AuAg4 [I4/mmm] was studied in r²SCAN, where its mean atomic volume equals 17.3 Å3/atom.
Zr2TiCo3Cu6 [Fmmm, orthorhombic] (+0.8% biaxial strain in the (001) plane) was studied in r²SCAN, where its mean atomic volume equals 13.0 Å3/atom.
Within PET-MAD-S 1.6 (machine-learned potential), InSb [Cmcm, orthorhombic] (-1% biaxial strain in the (010) plane) is found to have a mean atomic volume of 28.1 Å3/atom. As measured, unstrained InSb (F-43m) has a volume of 33.85 Å³/atom (diffraction).
Within PBEsol, MgZn5S6 [C222, orthorhombic] is found to have a mean atomic volume of 19.8 Å3/atom.
Within PBE0, Pb2Hg2SSe3 [R3m, rhombohedral] is found to have a mean atomic volume of 33.1 Å3/atom.
SnPtO4 [Cmmm, orthorhombic] (-0.75% biaxial strain in the (100) plane) was studied in HSE06, where its mean atomic volume equals 11.2 Å3/atom.
Y6ScInN8 [P2/m] was studied in PBEsol, where its mean atomic volume equals 13.7 Å3/atom.
Pd2Pt6In [Imm2, orthorhombic] (+2.25% biaxial strain in the (100) plane) was studied in PBEsol, where its mean atomic volume equals 15.5 Å3/atom.
HfCrN [P4/nmm] was studied in PET-OMAD-S (machine-learned potential), where its mean atomic volume equals 11.6 Å3/atom.
CoGa2Al6 [P-62m, hexagonal] was studied in MACE-MPA-0 (machine-learned potential), where its mean atomic volume equals 15.7 Å3/atom.
Hf2Ge [I4/mcm] (+1% uniaxial strain along [001]) was studied in PBEsol, where its mean atomic volume equals 18.9 Å3/atom.
Within PBEsol, MgZn3Hg2Te6 [C2, monoclinic] (+1.6% biaxial strain in the (001) plane) is found to have a mean atomic volume of 31.2 Å3/atom.
C10H14FeN4O12 [P-1] (at 2 GPa) was studied in rVV10, where its mean atomic volume equals 8.3 Å3/atom. As measured, C10H14FeN4O12 (P-1) at ambient pressure has a volume of 9.23 Å³/atom (292 K, diffraction).
Co2WSi2 [I4/mmm] was studied in LDA, where its mean atomic volume equals 11.9 Å3/atom.
CaIrSiSn [Cmc21, orthorhombic] (at 2 GPa) was studied in HISS (remark: doubtful: it relaxed to a cell whose proportions differ from the given one's by over 8%), where its mean atomic volume equals 21.0 Å3/atom.
Within PET-OMAD-S (machine-learned potential), Ta2NbW5 [Fmmm, orthorhombic] is found to have a mean atomic volume of 16.3 Å3/atom.